Within HSE06+D3(BJ), rhombohedral SnNbHfS6 in No. 146 is found to have an energy of formation of -1.2 eV per atom.
NbFeNiGa in I-4m2 was studied in MS-B86bl, where its density of states within about 0.4 eV of the Fermi level equals 0.369 states/eV per atom, its spin polarisation near the Fermi level equals 30.46 % and its largest spin moment on one atom equals 1.370 μB.
Within SG4, hexagonal GaNb4GeC2 in No. 187 is found to have a density of states within about 0.2 eV of the Fermi level of 0.397 states/eV per atom.
BaAgO2 in P4/mmm was studied in LAK, where its density of states within about 0.2 eV of the Fermi level equals 0.152 states/eV per atom and its mean Fermi velocity equals 8.557 10⁵ m/s.
orthorhombic CuPtMg2 in No. 65 (at the lattice parameters of Mg2PtPd) was studied in TM, where its density of states within about 0.2 eV of the Fermi level equals 0.336 states/eV per atom.
Within GAM, monoclinic AlScCs2Te4 in No. 5 (remark: doubtful: it includes the strain energy of another functional's geometry) is found to have an energy of formation of -0.7 eV per atom.
rhombohedral CuAuSr2 in No. 160 was studied in DFT (PBEsol), where its elastic constant C33 equals 27.35 GPa, its elastic constant C44 equals 6.65 GPa, its Drude plasma energy (mean over directions) equals 3.732 eV, its Drude plasma energy (in the basal plane) equals 3.700 eV, its resistivity times mean free path, ρλ (mean over directions) equals 20.96 10⁻¹⁶ Ω m² and its resistivity times mean free path, ρλ (in the basal plane) equals 21.41 10⁻¹⁶ Ω m².
Within r2SCAN meta-GGA, hexagonal SnFe3 ([11-20], [0001] shear strain component = +5.4%) is found to have a mean distance to the nearest neighbour of 2.542 Å and a longest distance from Fe to its first shell of neighbours of 3.019 Å.
Within DFT (PBEsol), LuScO2S in P4mm (remark: without LO-TO splitting) is found to have a top optical phonon of 594 cm⁻¹.
Within DFT (PBEsol), Mg2CdSnS4 in R3m is found to have an elastic constant C13 of 53.15 GPa, an elastic constant C33 of 124.5 GPa, an elastic constant C44 of 40.84 GPa, a Poisson's ratio (Hill average) of 0.287, a longitudinal speed of sound in a polycrystal of 5.362 km/s and a transverse speed of sound in a polycrystal of 2.931 km/s.
Within DFT (PBEsol), rhombohedral GaIn3YN5 in No. 160 is found to have a shear modulus (Hill average) of 37.76 GPa, a Young's modulus (Hill average) of 103.6 GPa, an elastic constant C11 of 211.7 GPa, an elastic constant C12 of 100.4 GPa and an elastic constant C13 of 83.25 GPa.
monoclinic Ag2SiS3 in No. 9 was studied in PBEsol+D3 (remark: doubtful), where its hole mass (harmonic mean over directions) equals 0.831 m_e.
Within HISS+SOC, monoclinic GaIn3As3Sb in No. 6 (uniaxial strain ε = +0.75% along [001]) is found to have a calculated band gap of 0.2 eV.
cubic AuPt6As in No. 225 was studied in DFT (PBEsol), where its lowest optical phonon at the zone centre (negative if imaginary) equals -96.99 cm⁻¹.
Within optB88-vdW+U, beta-cobalt pyroarsenate in No. 12 (at 10 GPa) is found to have a largest spin moment on one atom of 2.739 μB.
Within HSE06 hybrid DFT, Nb5Pt3 in Cmmm is found to have an energy of formation of -0.6 eV per atom.
cubic CuRh in No. 221 was studied in HSE12, where its elastic constant C44 equals 148.8 GPa, its largest spin moment on one atom equals 1.197 μB and its Poisson's ratio (Hill average) equals 0.343.
Sr2GeO4 in Ama2 (-2% biaxial strain in the (010) plane) was studied in r2SCAN meta-GGA, where its lattice constant a equals 7.757 Å, its lattice constant b equals 9.617 Å, its lattice constant c equals 5.763 Å, its density equals 4.818 g/cm³, its mean distance to the nearest neighbour equals 1.938 Å and its shortest distance from O to its first shell of neighbours equals 1.753 Å.
Within WC, tetragonal Ga2MnBaGe in No. 123 (biaxial ε∥ = -1.2%, (100) plane) is found to have a density of states within about 0.2 eV of the Fermi level of 0.397 states/eV per atom, an energy relative to the unstrained cell of 4.124 meV/atom and a mean in-plane stress, positive in tension of -2.875 GPa.
Within PET-MAD-S 1.6 (machine-learned potential), chalcopyrite copper aluminum sulfide in No. 122 (uniaxial strain ε = +3% along [001]) is found to have an energy relative to the unstrained cell of 2.920 meV/atom and a uniaxial stress, positive in tension of 1.746 GPa.
Pt2CuSi in P4/mmm was studied in DFT (PBEsol), where its volume equals 14 Å³ per atom.
As measured, CuInS2 (I-42d) has a formation enthalpy of -222 kJ/mol (give or take 0.034, from 902 to 1,110 K, by Knudsen-cell mass spectrometry). Within HSE06 hybrid DFT, trigonal copper indium sulfide in No. 156 is found to have an energy of formation of -0.5 eV per atom.
Heusler AlRu2Ta in No. 225 was studied in BEEF-vdW, where its density of states within about 0.2 eV of the Fermi level equals 0.029 states/eV per atom.
Within DFT (PBEsol), AgTlO2 in C2/m is found to have a density of states within about 0.4 eV of the Fermi level of 0.282 states/eV per atom.